CoF2 (P-31m) by r2SCAN+U => net magnetic moment μ 0.3 μB per atom
TiCuO3 (#9) by a test of r2SCAN+U's magnetic order (no splitting calculated) (remark: not an altermagnet) => HSE06 mean altermagnetic band splitting 0.000 eV
(210) VTiN2 surface (#227) by r²SCAN => work function φ 3.0 eV
AlGa2InO6 (#11) by r²SCAN => formation enthalpy -2.3 eV/atom
SbTe2 (#147), NM calculation by r2SCAN+rVV10 => crystal density 6.15 g/cm³, E_coh 2.67 eV/atom
GeSe2 (#26) by r2SCAN+rVV10 => crystal density 4.81 g/cm³, E_coh 3.42 eV/atom; vs expt.: GeSe2 (orthorhombic): density = 4.345 g/cm³; GeSe2 (phase not stated): cohesive energy = 3.14 eV per atom (heats of formation)
Hf3BN5 (#55) by r²SCAN => volume 11 Å³/atom
InAu2LaO4 (#147) by r²SCAN => calculated band gap E_g 0.7 eV
HgCd2 (I4/mmm), (100) surface by r²SCAN => γ_surf 0.5 J/m²
In5AsP4 (P21) by r2SCAN+rVV10 => volume 26 Å³/atom
PdNi2Fe2As4 (#11) by r2SCAN+rVV10 => formation enthalpy -0.2 eV/atom
Te2S5 (#19) by r²SCAN => crystal density 3.63 g/cm³, decomposition energy ΔE_d (compound minus competing phases) 60 meV per atom, E_coh 2.70 eV/atom
MnPr2TlTe5 (#12) by r²SCAN (remark: 4f moments left out) => net magnetic moment μ 0.0 μB per atom
CaMnTiN3 (P4/nmm) by r²SCAN => calculated band gap E_g 0.6 eV
V2Cr2GaAl (P3m1), (10-14) surface by r²SCAN => γ_surf 2.2 J/m²
WAg2Rb8S8 (#5) by r²SCAN => formation enthalpy -1.1 eV/atom
Li4CoFeS4 (P-42m) by r²SCAN => max. atomic moment 3.25 μB, saturation magnetization 0.00 T, energy by which FM order is favored over the best competing order -56 meV per magnetic atom
LiScP (P-62m) by r²SCAN => max. atomic moment 0.39 μB, saturation magnetization 0.20 T, magnitude of the spin polarization at the Fermi level 41 %, energy by which FM order is favored over the best competing order 10 meV per magnetic atom
CrB2 (R-3m) by PBEsol, Reuss's bound at 300 K => B_R (300 K, PBEsol) 287.3 GPa; vs expt.: CrB2 (P6/mmm): bulk modulus = 230 GPa (powder, high-pressure X-ray diffraction)
GaPd (#221) by r²SCAN => volume 15 Å³/atom; vs expt.: GaPd (P213): volume = 14.68 Å³/atom (295 K, diffraction)
ordered Ga0.75Al0.25N (#31) by HSE06 => calculated E_g^dir 3.82 eV, crystal density 5.45 g/cm³, decomposition energy ΔE_d (compound minus competing phases) 2 meV per atom; vs expt.: Ga0.75Al0.25N (alloy, P63mc): band gap = 3.95 eV (film, 106 nm, 300 K, spectroscopic ellipsometry)
BiRaO3 (#148) by AFQMC on cohesion (with the RPA's size correction) => atomisation energy per atom calculated with AFQMC 4.44 eV/atom, relative correlation contribution to the cohesive energy 57 %
Fe9Zr2Th (#166) by r²SCAN => max. atomic moment 2.63 μB, saturation magnetization 1.18 T, magnitude of the spin polarization at the Fermi level 26 %, energy by which FM order is favored over the best competing order 103 meV per magnetic atom
MnNi2O6 (#162) by r2SCAN+U+rVV10 => formation enthalpy -1.0 eV/atom
MgAg4CaO4 (#20) by r²SCAN => volume 16 Å³/atom
(1-11) Nb4AuNaBr4F24 surface (#2) by r2SCAN+rVV10 (remark: perhaps lowered by a distortion) => γ_surf 0.2 J/m²
GaFeIr2 (#63) by r²SCAN => current spin polarization along the optimal direction 44 %, maximum altermagnetic spin splitting 0.93 eV, average altermagnetic spin splitting 0.065 eV, E(lowest non-altermagnetic order) − E(lowest altermagnetic order) 23.9 meV per magnetic atom
AlSc2BiTe5 (#194) by r2SCAN+rVV10 (remark: the magnetic order is undecided) => max. atomic moment 0.58 μB, saturation magnetization 0.00 T, magnitude of the spin polarization at the Fermi level 0.00 %, energy by which FM order is favored over the best competing order 0.0 meV per magnetic atom
Ba3Sn3Bi4 (P21/m) by r²SCAN => formation enthalpy -0.7 eV/atom
Al2Cu3Nd4Ca4O16 (#139) by r2SCAN linear response (remark: above the gap, and may be far too high) => width of the magnon spectrum calculated by linear response 604 meV
Cr2Se2S (#11) by r2SCAN+rVV10 => volume 19 Å³/atom
Be19N12S (P63/mmc) by diffusion Monte Carlo on cohesion (with LDA's fixed nodes) => DMC cohesive energy 4.92 eV/atom